Computed values

crystal  symmetry  system  method  remark  result  measured
HfZrSe2Te2  P-3m1, trigonal  Nb at the Hf position, substituted fraction x = 1/4  vdW-DF  doubtful  DOS near EF (about ±0.4 eV) 0.335 states/eV per atom  -
Bi2Sb2S3Te3  Cm, monoclinic  -  PBE+D3(BJ)  -  average volume per atom 28 Å^3/atom  -
YScN2  P4/mmm, tetragonal  -  PET-MAD-S 1.6 (machine-learned potential)  without LO-TO splitting  highest-frequency Γ mode without LO–TO splitting 514 1/cm  -
zinc-blende TiC  F-43m  (110) surface, 11.7 Å film  HSE06 hybrid DFT  -  calculated minimum direct band gap 0.932 eV  -
3R-WS2  R3m  sheet, 5 layers  rVV10  doubtful  E_vac − E_VBM 4.9 eV  WS2 (R3m): ionisation energy 5.74 eV (film, 1 layer)
CaIn  I4/mmm, tetragonal  (100)-oriented surface, 7.3 Å thick film  PET-OMat-S (machine-learned potential)  -  surface energy γ 0.8 J m-2  -
ZrTiSi4  F222  (110) surface, 6.4 Å film  GGA-PBEsol  -  electron work function 4.0 eV  -
zirconium germanate  I-4m2, tetragonal  (100)-oriented surface, 3.8 Å thick film  HSE06 hybrid DFT  -  calculated minimum direct band gap 5.024 eV  -
CoNiSi2  Pmm2, orthorhombic  (110)-oriented surface, 8.7 Å thick film  GGA-PBE  doubtful  spin polarisation near the Fermi level -8.97 %  -
SnPbSeTe  P4/nmm, tetragonal  (100)-oriented surface, 8.8 Å thick film  r2SCAN meta-GGA  -  calculated minimum direct band gap 0.906 eV  -
Hf3Se4Te2  P-3m1  Br substituting for Te, 1 in 8  PBE+D3(BJ)  -  DOS near EF (about ±0.4 eV) 0.197 states/eV per atom  -
PdNiSi  P-62m, hexagonal  (10-10)-oriented surface, 21.3 Å thick film  r2SCAN meta-GGA  -  electron work function 4.7 eV  -
La5YO9  P3m1, trigonal  neutral La vacancy defect (site 5 of 5), 45-atom supercell  GGA-PBE  -  average nearest-neighbor outward relaxation at the defect site 0.349 Å; greatest distance moved by any host atom 0.704 Å  -
Ba2TiSnO6  Fm-3m  -  GGA-PBE  -  calculated band gap 2.7 eV  -
lithium gallium selenide  R3m, rhombohedral  -  GGA-PBE  -  average volume per atom 24 Å^3/atom  LiGaSe2 (Pna21): volume 22.98 Å³/atom (diffraction)
HfZrC2  P4/mmm, tetragonal  (110)-oriented surface, 7.0 Å thick film  GGA-PBE  -  nearest-neighbor distance averaged over all atoms 2.283 Å; geometric slab thickness excluding atomic radii 4.642 Å; minimum nearest-neighbour distance 2.236 Å  -
ScBSe3  I-4m2  (100) surface, 5.4 Å film  GGA-PBEsol  -  calculated band gap 0.0 eV  -
Sb4S3Te3  P1, triclinic  Pb at the Sb position (site 2 of 4), substituted fraction x = 1/12  PET-OMAD-S (machine-learned potential)  -  energy of substitution -0.5 eV  -
LiH2OBr  Cmcm, orthorhombic  neutral Li vacancy defect (2-fold site), 40-atom supercell  GGA-PBE  doubtful: the moment doesn't fit the electron count, so bands are partly filled on this k-mesh  net magnetic moment of the simulation cell (spin only) 0.893 μ_B; maximum local spin moment 0.133 μ_B  -
PbSe  Cmcm  sheet, 1 layer  HSEsol  -  calculated band gap 1.8 eV  bulk PbSe (Fm-3m): band gap 0.28 eV (300 K, direct)
TaVN2  Amm2, orthorhombic  -  r2SCAN meta-GGA  -  mass per unit volume 11.04 g/cm^3; nearest-neighbor distance averaged over all atoms 2.111 Å; lattice parameter a 2.864 Å; b-axis lattice constant 5.532 Å; lattice parameter c 9.875 Å; average distance from V to its 6 nearest neighbors 2.135 Å  -
Ga2AlInO6  R3  Pb substituting for In, 1 in 4  GGA-PBEsol  -  net magnetic moment of the simulation cell (spin only) 0.924 μ_B; maximum local spin moment 0.228 μ_B  -
rhombohedral antimony selenide  R-3m, rhombohedral  freestanding sheet, 1-layer slab  HSE06 hybrid DFT  -  calculated band gap 1.0 eV  bulk Sb2Se3 (Pnma): band gap 1.2 eV (300 K)
4H-silver  P6_3/mmc, hexagonal  (10-10)-oriented surface, 7.6 Å thick film  GGA-PBE  -  calculated band gap 0.0 eV  bulk Ag (Fm-3m): band gap 0 eV (a metal, no gap)